{"compound": "Ge5C3", "space_group": "P-43m", "method": "DFT-PBEsol", "mean atomic volume [Å^3/atom]": 14}
{"compound": "Rb5Ag3", "space_group": "P3m1", "method": "DFT-PBE", "mean atomic volume [Å^3/atom]": 59}
{"compound": "YAl2GaO6", "space_group": "R3", "method": "DFT-PBEsol", "mean atomic volume [Å^3/atom]": 10}
{"compound": "SnSi5Ge5C", "space_group": "Pm", "system": "+2% uniaxial strain along [100]", "method": "GFN1-xTB (tight binding)", "mean atomic volume [Å^3/atom]": 21}
{"compound": "In2Ga3N2As3", "space_group": "Imm2", "system": "+1% uniaxial strain along [100]", "method": "DFT-PBE", "mean atomic volume [Å^3/atom]": 20}
{"compound": "Li4ZrS3O", "space_group": "Cmc2_1", "method": "PET-MAD-S 1.6 (machine-learned potential)", "mean atomic volume [Å^3/atom]": 18}
{"compound": "Ag2Cu3AuSn2", "space_group": "Pm", "method": "DFT (LDA)", "mean atomic volume [Å^3/atom]": 16}
{"compound": "Li2AgBr3", "space_group": "C2/m", "method": "DFT-PBE", "mean atomic volume [Å^3/atom]": 23}
{"compound": "InGa5N6", "space_group": "Cm", "method": "PET-OMAD-S (machine-learned potential)", "mean atomic volume [Å^3/atom]": 12}
{"compound": "Mg2Zn2S3Se", "space_group": "P1", "system": "P1 order with 67% unlike pairs", "method": "DFT-PBE", "remark": "doubtful: it relaxed to a cell whose proportions differ from the given one's by over 8%", "mean atomic volume [Å^3/atom]": 22}
{"compound": "Al2NP", "space_group": "R3m", "system": "+0.5% uniaxial strain along [1-100]", "method": "DFT (LDA)", "mean atomic volume [Å^3/atom]": 15}
{"compound": "cubic perovskite strontium manganite", "method": "PET-OMat-S (machine-learned potential)", "mean atomic volume [Å^3/atom]": 12, "expt.": "SrMnO3 (P63/mmc): volume = 11.64 Å³/atom (diffraction)"}